Computed values

Be2RuPt (P4/mmm) | PET-OMAD-S (machine-learned potential) | incompressibility 216 GPa
galena (PbS) (Fm-3m), input structure: Pmmn, No. 59 | PBEsol | incompressibility 60 GPa [observed: bulk modulus = 52.88 GPa (galena, 298 K)]
K2TaSbO6 (P4/mmm) | PET-OMat-S (machine-learned potential) | incompressibility 161 GPa
LiTaRu2 (Fm-3m), lattice parameters set to LiWRu2 values | r2SCAN | incompressibility 233 GPa
GaN (P6_3/mmc) | AM05 | incompressibility 160 GPa [observed: GaN (wurtzite, P63mc): bulk modulus = 210 GPa (Brillouin scattering)]
2H-SnS2 (P-3m1) | MACE-MPA-0+D3(BJ) (machine-learned potential) | incompressibility 42 GPa [observed: bulk modulus = 29 GPa (berndtite, single crystal, linear P-V fit to 5 GPa, static compression)]
VTiSi2 (Pmmm) | PBE | incompressibility 146 GPa
TeO2 (P42/mnm) | PBE | incompressibility 145 GPa [observed: TeO2 (tetragonal, P41212): bulk modulus = 43.22 GPa (298 K, isothermal, Hill average from single-crystal constants, ultrasonic pulse)]
Cu (Fm-3m) | PBE | incompressibility 135 GPa [observed: bulk modulus = 142 GPa (isothermal)]
Ba2HfPbO6 (P4/mmm) | PBEsol | incompressibility 145 GPa
CdZn2In2O6 (R3m) | SevenNet-l3i5 (machine-learned potential) | incompressibility 126 GPa
Al2AsSb (R3m) | r2SCAN | incompressibility 64 GPa
InLiO (P4/mmm) | LDA | incompressibility 88 GPa
CrB2 (P6_3/mmc), lattice parameters set to WB2 values | r2SCAN+rVV10 | incompressibility 139 GPa [observed: unstrained CrB2 (P6/mmm): bulk modulus = 228 GPa]
HfTiWN3 (P3m1) | PET-OMAD-S (machine-learned potential) | incompressibility 290 GPa
PdPt5GeSi5 (Pmm2) | MACE-MPA-0 (machine-learned potential) | incompressibility 178 GPa